Crystal & Symmetry & Method & Remark & Result \\
\hline
Ce$_{11}$O$_{20}$ & P$\bar{1}$, triclinic & r2SCAN+U & One compound that might be among its lowest competing phases, Ce16O27 (from the Materials Project, space group P1, with 86 atoms in its primitive cell), went uncalculated, so the energy above the hull may be too low & hull distance 0.0 meV/atom \\
RuBi$_{2}$CaO$_{8}$ & P2/m, monoclinic & r2SCAN meta-GGA & - & K$_{0}$ 134 GPa \\